At the HSE06 level, cubic gallium arsenide shows a θD of 350 K. Experimentally, it has a Debye temperature of 344 K (0 K). According to HSEsol, antifluorite magnesium silicide (remark: without LO-TO splitting) has a highest phonon wavenumber at q = 0 (without LO–TO splitting) of 286 cm^-1. In the lab, Mg2Si (Fm-3m) shows a highest zone-centre phonon of 267 cm⁻¹ (at 300 K). At the PBE+D3 level, Cs3Nb2AsSe11 (Cc) shows a mean atomic volume of 30.8 Å^3/atom. Measurements on it find a volume of 31.08 Å³/atom (diffraction). According to rev-vdW-DF2, stannite-type copper cadmium tin selenide has a computed E_gap of 0.00 eV. When it is measured, the band gap is 0.94 eV (stannite, direct). At the RPBE level, antifluorite rubidium oxide shows a unit cell dimension a of 7.065 Å. As measured, it has a = 6.74 Å (diffraction). At the PBE+D3 level, CeCo3B2 (P6/mmm) shows a longitudinal wave velocity vl of 6.69 km s⁻¹, a shear-wave speed of 3.76 km s⁻¹ and a θD of 563 K. Experimentally, it has a Debye temperature of 278 K (calorimetric, specific heat). According to r2SCAN0, Ni3TeO6 (nickel orthotellurate) (R3) has a mean atomic volume of 10.2 Å^3/atom. When it is measured, the volume is 10.37 Å³/atom (292 K, diffraction). According to r2SCAN+rVV10, corrected for spin-orbit coupling, L12 Fe3Pt (Pm-3m) has a ΔHf of -0.14 eV per atom. At the HSE06 level, L12 Cu3Au (Pm-3m) shows a C33 of 164 GPa, a C44 of 66.9 GPa and a C66 of 66.9 GPa. Measurements on it find a C44 of 66.3 GPa (fcc, single crystal, ordered). At the PBE+U level, NaFeO2 (Pna21) shows a mean atomic volume of 14.1 Å^3/atom. When it is measured, the volume is 13.60 Å³/atom (diffraction). At the rev-vdW-DF2 level, B2 ScAg (Pm-3m) shows a mean atomic volume of 19.7 Å^3/atom. Measurements on it find a volume of 19.86 Å³/atom (diffraction). At the revPBE+D3 level, defect stannite HgIn2Te4 shows an ε_inf of 12.4. Measurements on HgIn2Te4 (I-42m) find an electronic permittivity of 8.57 (defect stannite, single crystal, in the basal plane, 300 K, infrared reflectivity). According to HSE06, B1 cadmium oxide has an ε_inf of 5.20. Experiment gives it an electronic permittivity of 5.4. According to HSEsol, Ta4AlC3 MAX phase has a C33 of 472 GPa, a C44 of 157 GPa and a C66 of 184 GPa. At the vdW-DF3-opt2 level, Na2Ti2Sb2O (I4/mmm) shows a local spin moment on Ti of 0.00 Bohr magnetons. At the B3LYP level, beta-silver iodide (P6_3mc) shows a bulk modulus of 22 GPa. When it is measured, the bulk modulus is 24 GPa (295 K). According to AM05, BeSO4 (I-4) has a mean atomic volume of 12.3 Å^3/atom. As measured, BeSO4 (I-4) has a volume of 11.59 Å³/atom (diffraction). According to vdW-DF-cx, Pb2O3 (P21/c) has a mean atomic volume of 15.5 Å^3/atom. As measured, it has a volume of 15.28 Å³/atom (diffraction). At the vdW-DF-cx level, cubic scandium fluoride shows a computed E_gap of 6.25 eV. At the r2SCAN+D3 level, monoclinic neodymium phosphate shows an ε_inf of 3.32. According to r2SCANh, Bi4Ge3O12 (I-43d) has an ε_inf of 3.97. Measurements on Bi4Ge3O12 (I-43d) find an electronic permittivity of 4.33 (at room temperature, by infrared reflectivity, on a single crystal). According to PET-OMat, harmonic, on a structure that the potential relaxed and DFT didn't, CdSiP2 (I-42d) (remark: without LO-TO splitting) has a highest phonon wavenumber at q = 0 (without LO–TO splitting) of 460 cm^-1. At the HSEsol, Reuss's bound, as under hydrostatic pressure level, CaFeSi2O6 (C2/c) shows a bulk modulus of 113 GPa. In the lab, it shows a bulk modulus of 118 GPa (single crystal, single-crystal X-ray P-V data to 9.97 GPa). At the G0W0 from r2SCAN level, paraelectric SbSI (Pnma) (on the r2SCAN+rVV10 structure) shows a computed lowest direct bandgap of 2.60 eV. Experimentally, it has a smallest direct gap of 1.88 eV (paraelectric, along c, 298 K, E parallel to c, absorption edge).